First-principles data

Te substituting for As in chalcopyrite ZnSiAs2 (I-42d) (5% Te) was studied in HSE06 hybrid DFT, where its theoretical largest eigenvalue gap in the neighborhood of the Fermi level equals 1.773 eV and its theoretical energy separation between the highest filled and lowest empty states equals 0.000 eV. Experiment gives undoped ZnSiAs2 (I-42d) a band gap of 1.7 eV.